Computed values

| Formula | Space group | System | Functional | Remark | Result | measured |
|---|---|---|---|---|---|---|
| PtTeCl₂ | P2₁/m, no. 11 | - | vdW-DF-cx | - | calculated largest energy gap near the Fermi level 1.281 eV; calculated energy of the lowest unoccupied state relative to the highest occupied state 1.281 eV | - |
| fluorite CaF₂ | - | Mg substituting for Ca, 1 in 16 | DD-RSH-CAM | - | calculated largest energy gap near the Fermi level 13.43 eV; calculated energy of the lowest unoccupied state relative to the highest occupied state 13.43 eV | undoped CaF2 (Fm-3m): band gap = 12.5 eV |
| SnTiO₃ | P-1, no. 2 | vanadium substituting for Ti, 1 in 6 | HSE | - | calculated largest energy gap near the Fermi level 1.348 eV; calculated energy of the lowest unoccupied state relative to the highest occupied state 1.348 eV; net μ_spin per cell 1 Bohr magnetons; highest spin moment of any atom 0.826 Bohr magnetons | undoped SnTiO3 (R-3): band gap = 1.82 eV (powder, diffuse reflectance) |
| spinel ZnGa₂O₄ | - | Hf substituting for Zn, 12.5% Hf | HSE | - | calculated largest energy gap near the Fermi level 3.844 eV; calculated energy of the lowest unoccupied state relative to the highest occupied state 0.000 eV | - |
| Sn₂Pt₂S₇Se | Pm, no. 6 | Cl substituting for S (site 7 of 7), 1 in 14 | B1WC | - | calculated largest energy gap near the Fermi level 1.141 eV; calculated energy of the lowest unoccupied state relative to the highest occupied state 1.141 eV; net μ_spin per cell 0.993 Bohr magnetons; highest spin moment of any atom 0.418 Bohr magnetons | - |
| chalcopyrite ZnSnAs₂ | I-42d, no. 122 | - | HSE | - | calculated largest energy gap near the Fermi level 0.675 eV; calculated energy of the lowest unoccupied state relative to the highest occupied state 0.675 eV | band gap = 0.7 eV (polycrystal, thermal gap from Arrhenius slope of high-temperature conductivity) |
| eldfellite (NaFeS₂O₈) | - | neutral H interstitial, 36-atom cell | HSE | not the ground state | calculated largest energy gap near the Fermi level 2.483 eV; calculated energy of the lowest unoccupied state relative to the highest occupied state 0.176 eV; net μ_spin per cell 14 Bohr magnetons; highest spin moment of any atom 4.174 Bohr magnetons | - |
| Cd₂Zn₃O₅ | Imm2, no. 44 | La substituting for Cd, 1 in 6 | HSE | - | calculated largest energy gap near the Fermi level 1.621 eV; calculated energy of the lowest unoccupied state relative to the highest occupied state 0.000 eV | Cd0.4Zn0.6O (alloy, wurtzite, P63mc): optical gap = 2.95 eV (direct, electrodeposited polycrystalline film, optical transmission) |